First-principles data

Compound & Symmetry & Case & experiment & Theory & Remark & Result \\
\hline
trigonal CaMg2Sb2 & P-3m1 & - & - & PET-OMAD-S (machine-learned potential) & - & bulk modulus B_0 40 GPa \\
tetragonal AlMg & P4/mmm & - & - & vdW-DF-cx & - & average DOS within approximately ±0.2 eV of the Fermi level 0.401 states/eV per atom; Fermi velocity averaged over the Fermi surface 11.66 10⁵ m/s \\
monoclinic AlIn3N4 & Pm & +1.5% isotropic strain within the (001) plane & - & HSE06@PBE & - & calculated E_g 1.3 eV \\
orthorhombic HfN4Nb3 & Pmm2 & - & - & revPBE & - & average DOS within approximately ±0.4 eV of the Fermi level 0.319 states/eV per atom \\
monoclinic InO7ScSi2 & C2/c & - & - & DFT-PBEsol & - & ρ_calc 4.200 g cm⁻³; mean nearest-neighbour (NN) spacing 1.720 Å; a 10.26 Å; b lattice parameter 8.581 Å; c-axis length 6.556 Å; β angle of the conventional unit cell 116.1 deg \\
rhombohedral AlAsBN & R3m & - & - & DFT (LDA) & - & calculated direct gap E_g,dir 0.814 eV \\
Y3Si6N11 & P4bm & +3% biaxial strain in the (001) plane, other dimensions held & - & DFT (r2SCAN) & - & m_e* 1.26 m0 \\
fluorite-type CoSi2 & Fm-3m & at 15 GPa & - & LAK & - & average DOS within approximately ±0.2 eV of the Fermi level 0.303 states/eV per atom; Fermi velocity averaged over the Fermi surface 8.106 10⁵ m/s \\
Ga2AlBN4 & Pm & -1% biaxial strain in the (001) plane & - & DFT (LDA) & - & average volume per atom 9 Å3/atom \\
orthorhombic CdGeLa2 & Amm2 & - & - & DFT-PBE & - & average DOS within approximately ±0.2 eV of the Fermi level 1.129 states/eV per atom; Fermi velocity averaged over the Fermi surface 1.996 10⁵ m/s \\
NbSe4Sn & - & 2D form & - & DFT (LDA) & - & average DOS within approximately ±0.2 eV of the Fermi level 0.374 states/eV per atom \\
stannite Cu2HgSiTe4 & I-42m & -3.6% biaxial strain in the (001) plane & - & DFT (LDA) & - & calculated E_g 0.2 eV \\
cubic GeHf3O8 & Pm-3m & cell parameters taken from Hf3ZrO8 & - & DFT (r2SCAN) & - & calculated E_g 0.0 eV \\
orthorhombic perovskite CrO3Sc & - & - & ordered moment = 2.7 μB (for Cr, at 1.5 K, by neutron diffraction, on a powder) & DFT (r2SCAN) & - & maximum local spin moment 2.850 μ_B \\
tetragonal C5GeSi4 & I-4 & - & - & DFT-PBEsol & - & E_form -0.1 eV/atom \\
tetragonal HfO4Si & P-4m2 & - & HfO4Si (I41/amd): volume = 10.73 Å³/atom (diffraction) & MACE-MPA-0 (machine-learned potential) & doubtful: it relaxed to a cell whose proportions differ from the given one's by over 8% & average volume per atom 11 Å3/atom \\
CdI2-type I2Mg & P-3m1 & +1.2% isotropic strain within the (0001) plane & unstrained I2Mg (P-3m1): volume = 34.18 Å³/atom (150 K, diffraction) & vdW-DF2 & - & average volume per atom 37 Å3/atom \\
InScN2 & P3m1 & P3m1 order with 50% unlike pairs & - & DFT (r2SCAN) & - & average volume per atom 15 Å3/atom \\
SeZn & - & +2% axial strain along [111] at fixed cross-section & - & RPBE & - & energy relative to the unstrained structure 2.774 meV atom⁻¹; uniaxial stress (+ tensile, − compressive) 1.837 GPa \\
rhombohedral AlLiSe2 & R3m & - & - & DFT-PBEsol & doubtful & static dielectric constant 9 \\
orthorhombic GeO4Ti & Cmmm & -2% isotropic strain within the (100) plane & - & PBE+U & - & energy relative to the unstrained structure 14.48 meV atom⁻¹; direction-averaged in-plane stress σ_ip (positive for tension) -11.56 GPa \\
tetragonal Ag2As3CsIn2 & P-4m2 & biaxially strained by +1.5% in the (001) plane, cell otherwise fixed & - & DFT-PBEsol & - & energy relative to the unstrained structure 2.540 meV atom⁻¹; direction-averaged in-plane stress σ_ip (positive for tension) 1.001 GPa \\
TiTe2 & Fd-3m & - & TiTe2 (P-3m1): volume = 26.76 Å³/atom (diffraction) & SevenNet-l3i5 (machine-learned potential) & - & average volume per atom 28 Å3/atom \\
orthorhombic BaCeCl3N & Ima2 & +2.4% isotropic strain within the (001) plane & - & PET-OMat-S (machine-learned potential) & - & energy relative to the unstrained structure 5.193 meV atom⁻¹; direction-averaged in-plane stress σ_ip (positive for tension) 1.019 GPa \\
Ge5C3 & Cm & -1.5% biaxial strain in the (001) plane & - & DFT-PBEsol & - & a 10.75 Å; b lattice parameter 3.313 Å; c-axis length 6.431 Å; ρ_calc 5.830 g cm⁻³; mean nearest-neighbour (NN) spacing 1.892 Å; shortest Ge nearest-neighbour distance 1.975 Å \\
tetragonal CaCuO4Ti & I4mm & - & - & DFT-PBE & - & average volume per atom 11 Å3/atom \\
14H-SiC & P3m1 & -3% biaxial strain in the (10-10) plane & unstrained SiC (P3m1): volume = 10.35 Å³/atom (diffraction) & Vashishta (force field) & - & average volume per atom 10 Å3/atom \\
Ru4PbSi3 & R3 & - & - & r2SCAN+rVV10 & - & average volume per atom 15 Å3/atom \\
orthorhombic LaNbO6Pb2 & Pmm2 & - & - & SevenNet-l3i5 (machine-learned potential) & - & lowest zone-center optical phonon frequency (negative if imaginary) -129.8 1/cm \\
tetragonal InPb2 & I4/mmm & - & - & MACE-MPA-0 (machine-learned potential) & - & E_form 0.0 eV/atom \\
orthorhombic Fe2Ni5Pt & Pmmm & - & - & SevenNet-0 (machine-learned potential) & - & lowest zone-center optical phonon frequency (negative if imaginary) 82.11 1/cm \\
hexagonal F5P & P63/mmc & shear strain of +4.5% between the [1-100] and [0001] directions & - & SevenNet-l3i5+D3(BJ) (machine-learned potential) & - & energy relative to the unstrained structure 0.226 meV atom⁻¹; tangential stress 0.114 GPa \\